{"formula": "SnIn₃PdCuAu₂", "sg": "#25", "case": "periodic 1/1 multilayer", "xc": "GGA-PBE", "energy of formation [eV/atom]": -0.2}
{"formula": "Sr₄As₂O", "sg": "#139", "xc": "GGA-PBEsol", "mean electron mass [m_e]": 0.24}
{"formula": "Y₂Ca₂RbCsTe₆", "sg": "#12", "case": "periodic 2/2 multilayer", "xc": "GGA-PBE", "hole mass (harmonic mean over directions) [m_e]": 0.938}
{"formula": "rocksalt gadolinium mononitride", "xc": "GGA-PBEsol", "theoretical band gap [eV]": 0.0, "experiment": "GdN (Fm-3m): band gap = 0.95 eV (film, 95 nm, optical absorption)"}
{"formula": "ZrHfN₂", "sg": "#187", "xc": "GGA-PBE", "density of states within about 0.4 eV of the Fermi level [states/eV per atom]": 0.256}
{"formula": "LiRbSe₂", "sg": "#194", "xc": "PET-OMAD-S+D3(BJ) (machine-learned potential)", "energy of formation [eV/atom]": -0.7}
{"formula": "GeBi₂Te₄", "case": "free-standing 2D crystal, bilayer, parallel stacking, Te over Bi", "xc": "LDA", "electron affinity [eV]": 4.5}
{"formula": "PbSiSnGe", "sg": "#6", "case": "periodic 2/2 multilayer", "xc": "PBE+D3(BJ)", "density of states within about 0.4 eV of the Fermi level [states/eV per atom]": 0.189}
{"formula": "ScSbSeTe₂", "case": "free-standing 2D crystal, 180°-twisted bilayer, Te-on-Se stacking", "xc": "PBE+D3(BJ)", "binding energy of the two layers [J/m²]": 0.434}
{"formula": "Cr₂Se₂Te", "case": "free-standing 2D crystal, bilayer, parallel stacking, Te above subsurface Se", "xc": "r²SCAN+rVV10", "net moment [μB/atom]": 1.2}
{"formula": "WSeTe", "case": "free-standing 2D crystal", "xc": "PW91", "remark": "doubtful", "electron affinity [eV]": 3.8}
{"formula": "Zr₃HfC₂N₂", "sg": "#25", "case": "periodic 2/2 multilayer", "xc": "GGA-PBEsol", "volume [Å³/atom]": 12}